gadolinium manganese iron silicide Gd4MnFe3Si4 [I-42m, No. 121]
functional: DFT (PBEsol)
net magnetic moment μ: 2.54 μB per atom

BaPt2GeBi [P2_1/m, No. 11], (010) surface, 4.7 Å film
functional: DFT (r2SCAN)
E_surf: 0.59 J/m^2

stannite ZnCu2GeTe4, Mn_{Ge}, 1 in 4
functional: hybrid DFT (HSE06)
remark: doubtful: the moment doesn't fit the electron count, so bands are partly filled on this k-mesh
theoretical highest occupied to lowest unoccupied eigenvalue gap: 0.000 eV
net magnetic moment of the simulation cell (spin only): 3.75 μB
maximum local spin moment: 4.491 μB

Ti2SiGe3 [C222], neutral Ge vacancy (10-fold site), 36-atom cell
functional: DFT (LDA)
electronic density of states near the Fermi level (within about 0.4 eV): 0.491 states/eV per atom

K3ScH5F [P1]
functional: DFT (PBEsol)
electron effective mass: 1.26 m0

HfBa2S2Se2 [I4/mmm, No. 139], (100) surface, 4.9 Å film
functional: DFT (PBEsol)
E_surf: 0.45 J/m^2

yttrium bismuth telluride Y3BiTe2 [C2/m, No. 12], (010) surface, 13.0 Å film
functional: r²SCAN+SOC
electronic density of states near the Fermi level (within about 0.2 eV): 0.629 states/eV per atom

ordered PtS1.5Se0.25Te0.25 [P3m1, No. 156], V_{Pt}^{×} (site 2 of 4), 36-atom cell
functional: DFT (LDA)
electronic density of states near the Fermi level (within about 0.4 eV): 0.325 states/eV per atom

MoW2Ni3P3 [Amm2]
functional: DFT (LDA)
electronic density of states near the Fermi level (within about 0.4 eV): 0.617 states/eV per atom

CoPt2 [I4/mmm], (100) surface, 5.4 Å film
functional: MACE-MPA-0 (machine-learned potential)
E_surf: 1.98 J/m^2

Mg2Si3O8 [C2/m]
functional: optB88-vdW
electron effective mass: 0.41 m0

MgZrRh intermetallic [P4/nmm, No. 129], (100) surface, 13.0 Å film
functional: DFT (PBEsol)
WF: 3.95 eV

Ru2CoNi2Al5 intermetallic [P4/mmm, No. 123], Fe_{Ru}, 1 in 8
functional: PET-OMat-S (machine-learned potential)
ΔE_sub: 0.69 eV

strontium titanium nickel arsenide SrTiNiAs2 [I-4m2, No. 119]
functional: hybrid DFT (HSE06)
remark: doubtful: it includes the strain energy of another functional's geometry
ΔEf: -1.00 eV/atom

In5N2PAs2 [Imm2], (100) surface, 7.8 Å film
functional: DFT (r2SCAN)
theoretical band gap: 0.94 eV

Sc3Sb2Te, (010) film, about 12 Å thick ({110} on the underlying cubic axes), with Bi for the outermost Sb
functional: SOGGA
WF: 3.96 eV

YScPt2 [P21/m], Ta substituting for Y, 1 in 8
functional: DFT (LDA)
remark: doubtful: it includes the strain energy of another functional's geometry
ΔE_sub: 1.83 eV

Ni2Ag2In5Bi intermetallic [P3m1, No. 156]
functional: SevenNet-0 (machine-learned potential)
elastic stiffness coefficient c11: 73.28 GPa
elastic stiffness coefficient c12: 65.12 GPa
elastic stiffness coefficient c13: 47.51 GPa
elastic stiffness coefficient c33: 67.01 GPa
elastic stiffness coefficient c44: 5.38 GPa

Mg2Zn3Al intermetallic [R-3m, No. 166], Al_{Zn}^{×}, 24-atom cell
functional: DFT (r2SCAN)
average outward relaxation of the first-neighbor shell around the defect: 0.022 angstrom
maximum host-atom displacement: 0.035 angstrom

vanadium rhodium silicide V5RhSi2 [P-4m2, No. 115]
functional: rev-vdW-DF2
electronic density of states near the Fermi level (within about 0.4 eV): 0.685 states/eV per atom

Bi2OS2 [Cmme], I substituting for S (4-fold site), 1 in 12
functional: r²SCAN+D3(BJ)
theoretical largest gap near EF: 0.964 eV
theoretical highest occupied to lowest unoccupied eigenvalue gap: 0.000 eV
observed: Bi2OS2 (P4/nmm): optical gap 0.99 eV (from a Tauc plot that assumes a direct transition, at an unstated temperature, by diffuse reflectance, on a powder)

yttrium iridium silicide Y2Ir3Si5 [C2/c, No. 15], Ga_{Si} (site 3 of 3), 1 in 20
functional: hybrid DFT (HSE06)
remark: doubtful: the cell isn't fully relaxed
ΔE_sub: 0.52 eV

Ti4GeC2Bi [P-6m2, No. 187]
functional: vdW-DF3-opt2
electronic density of states near the Fermi level (within about 0.4 eV): 0.614 states/eV per atom

Ta5Nb4Ru [P4/mmm], (101) surface, 9.5 Å film
functional: hybrid DFT (HSE06)
remark: doubtful: it includes the strain energy of another functional's geometry
E_surf: 2.75 J/m^2

B4PAsSb2 [Pmm2, No. 25], S_{As}, 1 in 8
functional: hybrid DFT (HSE06)
theoretical largest gap near EF: 0.721 eV
theoretical highest occupied to lowest unoccupied eigenvalue gap: 0.000 eV

TiWCo3Pt3 [P-4m2]
functional: DFT (PBEsol)
V/N: 13.3 Å³ per atom

KRhF6 [R-3m]
functional: SevenNet-l3i5 (machine-learned potential)
remark: without LO-TO splitting
highest optical phonon frequency at Γ: 561 cm^-1

Fe2Co [P-6m2], (11-20) surface, 7.3 Å film
functional: DFT (PBEsol)
remark: doubtful: the cells may differ in a second way, such as a distortion that only some of them made, so their differences needn't come from the stated change
WF: 4.21 eV

Mn3Fe6Co2Ni4 intermetallic [P-1, No. 2]
functional: N12
remark: doubtful
electronic density of states near the Fermi level (within about 0.4 eV): 1.398 states/eV per atom
electron spin polarization in an energy window around EF: -17.36 %
maximum local spin moment: 1.449 μB

Sr2Ni4AlGe3 [P-4m2], neutral Al-on-Ni antisite (site 2 of 3), 30-atom cell
functional: hybrid DFT (HSE06)
electronic density of states near the Fermi level (within about 0.4 eV): 0.465 states/eV per atom

gallium chloride GaCl [C2/m, No. 12], atomically thin sheet, 3 layers
functional: DFT (LDA)
E_vac − E_VBM: 4.85 eV

Nb5Si2P [Fmmm, No. 69], Zn_{Si}, 1 in 8
functional: hybrid DFT (HSE06)
electronic density of states near the Fermi level (within about 0.4 eV): 0.373 states/eV per atom